DFT results

## C4 Hf2 Nb1 Ta1 in I4/mmm, tetragonal
MS2 results
remark: doubtful: it includes the strain energy of another functional's geometry
E_form: -0.8 eV per atom

## Ga1 In2 P3 in P3m1, trigonal
PET-MAD-S 1.6 (machine-learned potential) results
bulk modulus K: 68 GPa

## As1 Br2 Rb1 Sn2 in P-6m2, hexagonal
SevenNet-l3i5 (machine-learned potential) results
V/N: 34 Å^3/atom

## P2 Pb1 Si1 in R3m, rhombohedral, +0.8% biaxial strain in the (0001) plane
HSE results
calculated lowest direct bandgap: 1.558 eV

## Cd1 S4 Zn3 in P-43m, cubic
GGA-PBEsol results
hole conductivity effective mass (directional harmonic mean): 0.355 mₑ
isotropic shear modulus μ (Hill approximation): 28.95 GPa
E_VRH: 76.83 GPa
elastic constant C11: 98.12 GPa
elastic constant C12: 62.02 GPa

## CsCl-type nickel monosilicide
MACE-MPA-0 (machine-learned potential) results
V/N: 11 Å^3/atom
measured: NiSi (Pnma): volume = 12.10 Å³/atom (diffraction)

## Ga1 In1 S3 in R32, rhombohedral, +0.8% biaxial strain in the (0001) plane
SevenNet-l3i5 (machine-learned potential) results
V/N: 21 Å^3/atom

## ZrVSi2 in Cmmm
PET-OMat-S (machine-learned potential) results
lowest optical phonon frequency at Γ (imaginary shown as negative): -41.64 1/cm

## Cd2 S3 Zn1 in P3m1, trigonal
Stillinger-Weber (force field) results
V/N: 23 Å^3/atom

## Ge1 N2 O1 Si1 in Cm, monoclinic, -2.25% biaxial strain in the (100) plane
GGA-PBEsol results
lowest optical phonon frequency at Γ (imaginary shown as negative): 210.1 1/cm
mean electronic dielectric constant ε∞: 3.759
mean long-wavelength refractive index: 1.939

## K2PtCl6-type Rb2MoCl6
GGA-PBE results
D_calc: 2.943 g/cc
average distance from each atom to its closest neighbor: 2.672 angstrom
lattice parameter a: 10.27 angstrom
Mo-site bond length averaged over the 6 nearest neighbours: 2.397 angstrom
measured: a = 9.99 Å (K2PtCl6 type, X-ray powder diffraction)

## Ni1 S2 Sn1 in P-3m1, trigonal
MACE-MPA-0 (machine-learned potential) results
remark: without LO-TO splitting
highest-frequency Γ mode without LO–TO splitting: 228 1/cm